| Compound | Space group | System | measured | Method | Average volume per atom [Å3/atom] |
|---|---|---|---|---|---|
| Ni3Sb | Pm-3m | - | Ni3Sb (Pmmn): volume = 13.02 Å³/atom (diffraction) | PET-OMat-S (machine-learned potential) | 12.9 |
| MgZnO$_{2}$ | I4$_{1}$/amd | 5 GPa | - | vdW-DF3-opt1 | 9.3 |
| LaGe (lanthanum monogermanide) | P2$_{1}$/m | - | LaGe (Cmcm): volume = 26.46 Å³/atom (diffraction) | r²SCAN | 27.1 |
| NaLaSe$_{2}$ | R-3m | - | - | GGA-PBEsol | 27.7 |
| Hf6PtAl2 | P-62m | at 8 GPa | - | GGA-PBEsol | 18.6 |
| Pt3InC | Pm-3m | - | - | SevenNet-l3i5 (machine-learned potential) | 15.4 |
| Mg$_{2}$NbPd$_{3}$ | P4/mmm | - | - | HSE06 | 15.7 |
| Y$_{4}$As$_{3}$N | Pm-3m | - | - | vdW-DF2 | 24.0 |
| Ta$_{6}$C$_{5}$ | C2/m | biaxial ε$_{∥}$ = -1%, (001) plane | - | r²SCAN | 11.8 |
| PtNiSi$_{2}$ | Pmc2$_{1}$ | - | - | HSE06 | 13.3 |
| In2Al2PAs3 | P3m1 | - | - | HSE06 | 24.9 |
| IrGa | Pnma | - | IrGa (Pm-3m): volume = 13.55 Å³/atom (diffraction) | r²SCAN | 15.1 |
| AgSnBi | F-43m | - | - | GGA-PBEsol | 26.5 |
| Ta$_{2}$CrMn$_{2}$Co | C2/m | - | - | HSE06 | 12.8 |
| MgSiF6 | Fm-3m | - | - | GGA-PBEsol | 12.3 |
| Al (aluminium) | R-3m | - | Al (Fm-3m): volume = 16.60 Å³/atom (diffraction) | r2SCAN+SOC | 23.4 |